Computed values

Within DFT-r2SCAN, Li₄Hg₂Al₂SiS₉ (C2) is found to have a formation energy of -1.09 eV per atom.
Within DFT-r2SCAN, BaNi2P4 (P6222) is found to have a density of 5.13 g/cm³, a cohesive energy of 4.26 eV/atom and a states at Fermi level of 0.478 per eV per atom.
Within rev-vdW-DF2, CuAl₃Si₂O₉ (Cm) is found to have a calculated band gap of 2.32 eV.
Within DFT-r2SCAN, Pb2Al6SnSi6O24 (P-3) is found to have a formation energy of -2.87 eV per atom.
The (404̄1) surface plane of ScTi₆Ru₇ (R3̄) was studied in DFT-r2SCAN, where its surface energy equals 2.95 J/m².
Within r²SCAN+rVV10, SO₂F₂ (Fmm2) is found to have a volume of 13.6 Å³ per atom.
Within DFT-r2SCAN, OsIr₃Al₅ (I4mm) is found to have a shear modulus of 98 GPa and a Young's modulus of 258 GPa.
Bi₂MoO₆ (P4̄2₁m) was studied in r²SCAN+rVV10, where its volume equals 14.9 Å³ per atom. Measurements on Bi2MoO6 (Pca21) find a volume of 13.62 Å³/atom (diffraction).
Within DFT-r2SCAN, Ta12Nb3Hg3N7 (P-31m) is found to have a bulk modulus of 225 GPa.
Interstitial Ag in In4Se5S (I-4m2) was studied in r²SCAN+rVV10 (remark: may include the filling of a band), where its binding energy of one added Ag atom equals 0.15 eV.
MgMn₃Mo₄O₁₆ (C2/m) was studied in r²SCAN+U, where its magnetic moment equals 0.00 μB per atom.
Mn(OH)F (P3̄m1) was studied in r²SCAN+U+rVV10, where its formation energy equals -1.98 eV per atom.
Within RPBE, the (112) surface of ThAu2Al2 (P4/nmm) is found to have an adsorption energy of N by RPBE of -1.55 eV.
A neutral manganese-site vacancy in CuAu-I-type MnPt (Mn-rich) was studied in DFT-r2SCAN, where its formation energy equals 2.05 eV.
Copper at an interstitial site in BeSiN₂ (Pca2₁) was studied in the study of a defect (r²SCAN, against HSE06's band edges), where its defect's formation energy in mid-gap, under the growth that favours it equals 5.75 eV and its mid-gap cost of interstitial Cu from its element equals 5.75 eV.
Within DFT-r2SCAN, Na₂Pd₉Hg (P4/mmm) is found to have a density of 10.53 g/cm³, an energy above competing phases of 94 meV/atom, a cohesive energy of 3.34 eV/atom and a states at Fermi level of 1.03 per eV per atom.
Li₄Zn₂GaVS₈ (C2) was studied in r²SCAN+rVV10, where its magnetic moment equals 0.00 μB per atom.
LiInSiTeSe3 (P1) was studied in r²SCAN+rVV10, where its bulk modulus equals 30 GPa.
Within HSE06 with spin-orbit coupling, KNbO₂ (P6₃/mmc) is found to have an excess of the least direct gap over the band gap by HSE06 with spin-orbit coupling of 0.37 eV and a narrowing of HSE06's band gap by spin-orbit coupling of 0.00 eV.
Ca₃(AsO₄)₂ (C2/c) was studied in DFT-r2SCAN, where its volume equals 12.5 Å³ per atom.
RbCdBr₃ (Pnma) was studied in DFT-r2SCAN, where its volume equals 32.4 Å³ per atom.
Ca7Mn16BeAs16 (Pm) was studied in DFT-r2SCAN, where its largest atomic moment equals 4.07 μB, its magnetisation equals 0.00 T and its lead of parallel spins over the best other order equals -316 meV per magnetic atom.
Pt₅Sn₂ (P4/mmm) was studied in DFT-r2SCAN, where its volume equals 17.6 Å³ per atom.
Within DFT-r2SCAN, Na₂CuAs (Cmcm) is found to have an electronic permittivity by r2SCAN of 9.42.